First-principles data

According to PET-OMAD-S (machine-learned potential), AgAl (R-3m) (remark: without LO-TO splitting) has a top zone-centre optical mode of 330 cm⁻¹.
At the PBE level, BAlNP (Pmm2) shows a density of states within about 0.2 eV of the Fermi energy of 0.171 states/eV per atom and a ⟨v_F⟩ of 8.331 10⁵ m/s.
According to PBEsol, C1 Hf2 P1 (R3m, #160) has a ΔE_f of -0.45 eV atom⁻¹.
At the PBE+D3(BJ) level, alpha-Sn (Fd-3m) shows an atomic volume of 35.5 A^3/atom. As measured, it has a volume of 34.19 Å³/atom (diffraction).